Simulation summary

RuNb3C2N2 [P3m1]; LDA; density of states within about 0.2 eV of the Fermi level: 0.449 states/eV per atom
Ru2Al3 [I4/mmm], -1% biaxial strain in the (001) plane; r²SCAN; density of states within about 0.2 eV of the Fermi level: 0.243 states/eV per atom; energy relative to the unstrained cell: 3.484 meV/atom; mean in-plane stress, positive in tension: -4.037 GPa
CeReIn5 [P4/mmm]; r²SCAN; density of states within about 0.2 eV of the Fermi level: 0.548 states/eV per atom; spin polarisation near the Fermi level: 16.61 %; largest spin moment on one atom: 0.916 μB
NbWCN [P3m1], at 9 GPa; r²SCAN; density of states within about 0.2 eV of the Fermi level: 0.427 states/eV per atom
MgLa2CoCd [P4/mmm]; r²SCAN; density of states within about 0.2 eV of the Fermi level: 0.800 states/eV per atom
titanium(III) phosphide [Fm-3m]; rSCAN; density of states within about 0.2 eV of the Fermi level: 0.637 states/eV per atom; mean Fermi velocity: 5.393 10⁵ m/s
fluorite-type PtSn2, +2.25% shear strain between [110] and [001]; BEEF-vdW; density of states within about 0.2 eV of the Fermi level: 0.380 states/eV per atom; mean Fermi velocity: 8.855 10⁵ m/s; energy relative to the unstrained cell: 1.002 meV/atom; shear stress: 0.564 GPa
YMnSb2 [P4/nmm]; GGA-PBEsol; density of states within about 0.2 eV of the Fermi level: 0.864 states/eV per atom; largest spin moment on one atom: 3.109 μB
YbPt5 [Cm], +2% biaxial strain in the (001) plane; HSE; density of states within about 0.2 eV of the Fermi level: 0.825 states/eV per atom
Tl4Se5Te [I4/m], at 0.5 GPa; rMS-RPBEl; density of states within about 0.2 eV of the Fermi level: 0.499 states/eV per atom
NbV4Rh5 [P4/mmm]; r²SCAN; density of states within about 0.2 eV of the Fermi level: 1.030 states/eV per atom
TaTi2Se6 [C2/m], -3.6% biaxial strain in the (001) plane; HSE06+D3(BJ); density of states within about 0.2 eV of the Fermi level: 0.306 states/eV per atom; energy relative to the unstrained cell: 16.29 meV/atom; mean in-plane stress, positive in tension: -3.241 GPa
L12 AgCu3; r²SCAN+SOC (remark: doubtful: the k-mesh, or the interpolation on it, may be too coarse); density of states within about 0.2 eV of the Fermi level: 0.328 states/eV per atom; mean Fermi velocity: 9.229 10⁵ m/s
AuAl [P2_13]; LDA; density of states within about 0.2 eV of the Fermi level: 0.193 states/eV per atom
Rh5Ni [Cmmm], on the lattice of Rh5Pt; AM05; density of states within about 0.2 eV of the Fermi level: 1.810 states/eV per atom; spin polarisation near the Fermi level: 6.32 %; largest spin moment on one atom: 0.442 μB
CoCuP [F-43m]; WC; density of states within about 0.2 eV of the Fermi level: 0.803 states/eV per atom; mean Fermi velocity: 4.498 10⁵ m/s
NiIr2Se4 [C2/m], -1.6% uniaxial strain along [001]; EV93; density of states within about 0.2 eV of the Fermi level: 0.750 states/eV per atom
InTe [Pm-3m], at 1.5 GPa; HSE; density of states within about 0.2 eV of the Fermi level: 0.422 states/eV per atom; mean Fermi velocity: 9.712 10⁵ m/s
Ba2RuPbS6 [P4/mmm], at 4 GPa; mBEEF; density of states within about 0.2 eV of the Fermi level: 0.352 states/eV per atom; largest spin moment on one atom: 1.972 μB
Ba2ZnAsBi [Cmc2_1]; SG4; density of states within about 0.2 eV of the Fermi level: 0.270 states/eV per atom
Zr2S3 [C2/m]; TM; density of states within about 0.2 eV of the Fermi level: 0.483 states/eV per atom
full-Heusler Co2FeIn; revTPSS; density of states within about 0.2 eV of the Fermi level: 0.384 states/eV per atom; mean Fermi velocity: 5.165 10⁵ m/s; spin polarisation near the Fermi level: 6.89 %; largest spin moment on one atom: 2.815 μB
TiMnIr6 [P-6m2]; r²SCAN; density of states within about 0.2 eV of the Fermi level: 0.831 states/eV per atom; spin polarisation near the Fermi level: 23.60 %; shear modulus (Hill average): 147.9 GPa; Young's modulus (Hill average): 378.9 GPa; elastic constant C11: 510.0 GPa; elastic constant C12: 161.9 GPa
V2MnSn5Si [C2], +3.6% biaxial strain in the (001) plane; GGA-PBEsol (remark: doubtful); density of states within about 0.2 eV of the Fermi level: 0.634 states/eV per atom; spin polarisation near the Fermi level: -24.01 %; largest spin moment on one atom: 2.680 μB; energy relative to the unstrained cell: 16.06 meV/atom; mean in-plane stress, positive in tension: 3.287 GPa
Cu2SnSTe2 [P3m1]; r²SCAN (remark: doubtful); density of states within about 0.2 eV of the Fermi level: 0.637 states/eV per atom
iron distannide [I4/mcm], -2.4% biaxial strain in the (001) plane, other dimensions held; WC; density of states within about 0.2 eV of the Fermi level: 0.507 states/eV per atom; spin polarisation near the Fermi level: -33.25 %; largest spin moment on one atom: 1.465 μB; energy relative to the unstrained cell: 16.65 meV/atom; mean in-plane stress, positive in tension: -6.564 GPa [expt.: unstrained FeSn2 (tetragonal, I4/mcm): ordered moment 1.6 μB (for Fe, neutron diffraction)]
NpAl3 [Pm-3m]; LDA+SOC (remark: not the ground state); density of states within about 0.2 eV of the Fermi level: 1.450 states/eV per atom; largest spin moment on one atom: 2.864 μB; largest orbital moment on one atom, in size: 2.974 μB [expt.: ordered moment 1.3 μB (for Np, roughly, at a low temperature, by neutron diffraction and Mössbauer spectroscopy, on a polycrystal)]
Ce2AsCl2I [P4mm], +3% uniaxial strain along [001]; LAK; density of states within about 0.2 eV of the Fermi level: 1.696 states/eV per atom; spin polarisation near the Fermi level: 98.83 %; largest spin moment on one atom: 1.145 μB
CuZnAs [P63mc], -4.5% biaxial strain in the (11-20) plane, other dimensions held; HSE; density of states within about 0.2 eV of the Fermi level: 0.034 states/eV per atom
AuAgCl5 [C2/m]; vdW-DF-cx (remark: doubtful: it relaxed to a cell whose proportions differ from the given one's by over 8%); density of states within about 0.2 eV of the Fermi level: 0.393 states/eV per atom
CuMnS2 [P6_3/mmc]; vdW-DF; density of states within about 0.2 eV of the Fermi level: 0.353 states/eV per atom; spin polarisation near the Fermi level: -61.60 %; largest spin moment on one atom: 1.936 μB
TiFeNiGa [F-43m]; GGA-PBEsol (remark: not the ground state); density of states within about 0.2 eV of the Fermi level: 0.700 states/eV per atom; mean Fermi velocity: 2.572 10⁵ m/s; spin polarisation near the Fermi level: 18.80 %; shear modulus (Hill average): 66.12 GPa; Young's modulus (Hill average): 177.6 GPa; elastic constant C11: 227.4 GPa